DFT results

At the PBE+D3(BJ) level, monoclinic MoS2Se2Ta in Pm shows a cell volume per atom of 19.0 Å³ per atom.
At the PET-OMat-S (machine-learned potential) level, thortveitite-type manganous pyrophosphate shows a cell volume per atom of 11.9 Å³ per atom. Measurements on it find a volume of 11.45 Å³/atom (diffraction).
At the r2SCAN level, ScTaO4 in C2/m shows a cell volume per atom of 13.8 Å³ per atom.
At the PBE+D3(BJ) level, Ga4TeS3 in P3m1 shows a cell volume per atom of 23.5 Å³ per atom.
According to SevenNet-0 (machine-learned potential), orthorhombic BCoW in Pnma has a cell volume per atom of 10.3 Å³ per atom. Experiment gives it a volume of 10.20 Å³/atom (diffraction).
According to MACE-MPA-0 (machine-learned potential), orthorhombic CaMgO8Ti4 in Amm2 has a cell volume per atom of 10.6 Å³ per atom.
At the PET-MAD-S 1.6 (machine-learned potential) level, monoclinic Al3Ga2InP6 in Cm shows a cell volume per atom of 21.3 Å³ per atom.
According to r2SCAN+rVV10, tetragonal MgMoO6Pb2 in I4/m has a cell volume per atom of 12.4 Å³ per atom.
According to PBEsol, rhombohedral LiNaO6Ta2 in R3 has a cell volume per atom of 11.3 Å³ per atom.
At the WC level, trigonal HfO9Sr3Ti2 in P-3m1 shows a cell volume per atom of 12.4 Å³ per atom.
According to MACE-MPA-0 (machine-learned potential), K3TaO8 in I-42m has a cell volume per atom of 16.5 Å³ per atom.
According to PBEsol, ZnTe in F-43m has a cell volume per atom of 28.8 Å³ per atom. Experiment gives it a volume of 28.22 Å³/atom (diffraction).